Computed values

When DyPtBi [F-43m] (+3.6% biaxial strain in the (001) plane, other dimensions held) is calculated with PBEsol, the density of states within about 0.2 eV of the Fermi energy is 2.915 states/eV per atom, the avg. Fermi velocity vF is 0.549 10⁵ m/s, the DOS spin polarization near EF is -92.12 %, the max. atomic spin moment ms is 4.671 Bohr magnetons, the strain energy is 31.56 meV atom⁻¹ and the mean in-plane stress (negative in compression) is 6.170 GPa.
We ran PBEsol on a two-dimensional structure of VNbS4 (in-plane εxx = εyy = +2%) and found that its density of states within about 0.2 eV of the Fermi energy is 0.760 states/eV per atom, its DOS spin polarization near EF is -23.78 % and its max. atomic spin moment ms is 0.537 Bohr magnetons.
We ran LDA on Mo2Co [Fm-3m, #225] and found that its density of states within about 0.2 eV of the Fermi energy is 1.233 states/eV per atom.
We ran PBE on LiAlPI [P63mc] (remark: doubtful) and found that its density of states within about 0.2 eV of the Fermi energy is 0.136 states/eV per atom.
When Pb2CuZnO4 [P4/mmm, #123] (lattice parameters set to Pb2CuCdO4 values) is calculated with rev-vdW-DF2, the density of states within about 0.2 eV of the Fermi energy is 0.099 states/eV per atom.
We ran r2SCAN on PtTiN2 [R-3m, #166] and found that its density of states within about 0.2 eV of the Fermi energy is 0.558 states/eV per atom and its avg. Fermi velocity vF is 4.167 10⁵ m/s.
We ran PBE on L12 TiPt3 [Pm-3m, #221] (under biaxial strain of +1% in the (110) plane) (remark: doubtful: the k-mesh, or the interpolation on it, may be too coarse) and found that its density of states within about 0.2 eV of the Fermi energy is 0.335 states/eV per atom.
When InGa2AsSb2 [P3m1, #156] (+2.25% [0001]/[1-100] shear strain) is calculated with LAK, the density of states within about 0.2 eV of the Fermi energy is 0.044 states/eV per atom.
When A15 Mo3Ga is calculated with rSCAN, the density of states within about 0.2 eV of the Fermi energy is 0.428 states/eV per atom.
When Ti2CSn MAX phase [P63/mmc] is calculated with LDA, the density of states within about 0.2 eV of the Fermi energy is 0.444 states/eV per atom.
We ran PBE on SiSI2 [C2/m, #12] (under uniaxial strain of +1.5% in the [010] direction) and found that its density of states within about 0.2 eV of the Fermi energy is 0.479 states/eV per atom.
When TiNb3Ru4 [Cmmm] is calculated with PBE, the density of states within about 0.2 eV of the Fermi energy is 1.041 states/eV per atom.
When a two-dimensional structure of TaSnSe4 (in-plane εxx = εyy = +1%) is calculated with PBE, the density of states within about 0.2 eV of the Fermi energy is 0.452 states/eV per atom, the strain energy is 1.705 meV atom⁻¹ and the mean in-plane 2D stress (positive = tensile) is 0.619 N/m.
We ran r2SCAN on LaMn2Si2 [I4/mmm] (+3% biaxial strain in the (001) plane) and found that its density of states within about 0.2 eV of the Fermi energy is 0.652 states/eV per atom, its DOS spin polarization near EF is -21.86 % and its max. atomic spin moment ms is 2.300 Bohr magnetons. When unstrained LaMn2Si2 (I4/mmm) is measured, the ordered moment is 2.74 μB (for Mn, 4.2 K, neutron powder diffraction).
When Ta2Ga [P6_3/mmc, #194] is calculated with AM05, the density of states within about 0.2 eV of the Fermi energy is 0.712 states/eV per atom.
When TiVO4 [I-4m2, #119] is calculated with LDA+U, the density of states within about 0.2 eV of the Fermi energy is 0.537 states/eV per atom, the DOS spin polarization near EF is 100 % and the max. atomic spin moment ms is 1.086 Bohr magnetons.
When HfN (hafnium nitride) [F-43m, #216] (under 5 GPa) is calculated with PBE, the density of states within about 0.2 eV of the Fermi energy is 0.307 states/eV per atom.
When Ti3VAl2C2 [P3m1] (-1% biaxial strain in the (0001) plane) is calculated with TPSS, the density of states within about 0.2 eV of the Fermi energy is 0.400 states/eV per atom.
We ran RPBE on Pb5C3Ge2 [R3m, #160] (under 2.5 GPa) and found that its density of states within about 0.2 eV of the Fermi energy is 0.290 states/eV per atom.
When NbMoS4 [P-6m2, #187] (under uniaxial strain of +0.75% in the [11-20] direction) is calculated with optB88-vdW, the density of states within about 0.2 eV of the Fermi energy is 0.446 states/eV per atom.
When Fe2Pt3Ni3 [P4mm, #99] (under uniaxial strain of -2% in the [001] direction) is calculated with PBE, the density of states within about 0.2 eV of the Fermi energy is 0.912 states/eV per atom, the DOS spin polarization near EF is -56.74 % and the max. atomic spin moment ms is 3.027 Bohr magnetons.
When GeSe (germanium selenide) [F-43m, #216] is calculated with r2SCAN, the density of states within about 0.2 eV of the Fermi energy is 0.137 states/eV per atom.
When RuNbO4 [Cmmm, #65] is calculated with PBE, the density of states within about 0.2 eV of the Fermi energy is 0.569 states/eV per atom, the DOS spin polarization near EF is -45.00 % and the max. atomic spin moment ms is 0.802 Bohr magnetons.
We ran LDA on a two-dimensional structure of SnCuO2 (uniaxial strain of +1.5% in the sheet plane, transverse to the shortest primitive vector) (remark: doubtful) and found that its density of states within about 0.2 eV of the Fermi energy is 0.291 states/eV per atom.
We ran PBE on InAuAl2P4 [Pmm2, #25] (under uniaxial strain of -1.6% in the [010] direction) and found that its density of states within about 0.2 eV of the Fermi energy is 0.312 states/eV per atom.
We ran PBE on LaCoO3 (lanthanum cobaltite) [Imma, #74] and found that its density of states within about 0.2 eV of the Fermi energy is 0.801 states/eV per atom, its DOS spin polarization near EF is -72.21 % and its max. atomic spin moment ms is 1.378 Bohr magnetons.
When NbSi2C2Sn [P3m1, #156] is calculated with PBEsol, the density of states within about 0.2 eV of the Fermi energy is 0.685 states/eV per atom.
We ran PBEsol on InS (indium monosulfide) [Fm-3m, #225] and found that its density of states within about 0.2 eV of the Fermi energy is 0.486 states/eV per atom, its avg. Fermi velocity vF is 7.906 10⁵ m/s, its arithmetic mean of the Voigt and Reuss shear moduli is 15.08 GPa, its E_Hill is 42.11 GPa, its elastic constant C11 is 85.85 GPa and its elastic constant C12 is 59.09 GPa.
When HfSc3 [P-6m2, #187] is calculated with LDA, the density of states within about 0.2 eV of the Fermi energy is 1.717 states/eV per atom, the avg. Fermi velocity vF is 2.167 10⁵ m/s, the arithmetic mean of the Voigt and Reuss shear moduli is 39.84 GPa, the E_Hill is 101.5 GPa, the elastic constant C11 is 134.9 GPa and the elastic constant C12 is 51.61 GPa.
We ran WC on Ni2AuAg [Pmm2] and found that its density of states within about 0.2 eV of the Fermi energy is 1.164 states/eV per atom, its avg. Fermi velocity vF is 2.393 10⁵ m/s, its DOS spin polarization near EF is -60.61 % and its max. atomic spin moment ms is 0.381 Bohr magnetons.
We ran r2SCAN on ZrWSi2 [Pmmm] and found that its density of states within about 0.2 eV of the Fermi energy is 0.515 states/eV per atom and its avg. Fermi velocity vF is 5.871 10⁵ m/s.
When PtAg [Pm, #6] is calculated with PBE, the density of states within about 0.2 eV of the Fermi energy is 0.582 states/eV per atom.